Calculated properties

With DFT-LDA, we obtain for the (010) surface of SrS2 in C2/c (11.2 Å film) a theoretical minimum direct band gap of 1.273 eV.
With HISS, we obtain for the (11-20) surface of SrMg2As2 in P-3m1 (4.4 Å film) a theoretical minimum direct band gap of 2.243 eV.
Calculations on monoclinic LiBaGaP2(001) in C2/m, monoclinic (t_film = 8.3 Å) with HSE yield a theoretical minimum direct band gap of 1.500 eV.
With HSEsol, we obtain for monoclinic In2Ga2As3Sb(010) in Cm, monoclinic (t_film = 8.4 Å) a theoretical minimum direct band gap of 1.508 eV.
With vdW-DF3-opt1, we obtain for orthorhombic BaSe3 in Cmcm, orthorhombic a theoretical minimum direct band gap of 0.181 eV. When BaSe3 (P-421m) is measured, the smallest direct gap is 1.7 eV (powder, optical absorption edge).
Calculations on the (11-20) surface of BaPtTeO6 in P312 (7.9 Å film) with HSE (remark: doubtful: the cells may differ in a second way, such as a distortion that only some of them made, so their differences needn't come from the stated change) yield a theoretical minimum direct band gap of 2.147 eV.
Calculations on monoclinic Sr2In2O5(100) in C2/m, monoclinic (t_film = 9.6 Å) with HSE yield a theoretical minimum direct band gap of 3.131 eV.
Calculations on the (001) surface of CsHg2GaSe4 in I222 (4.6 Å film) with HSE yield a theoretical minimum direct band gap of 3.155 eV.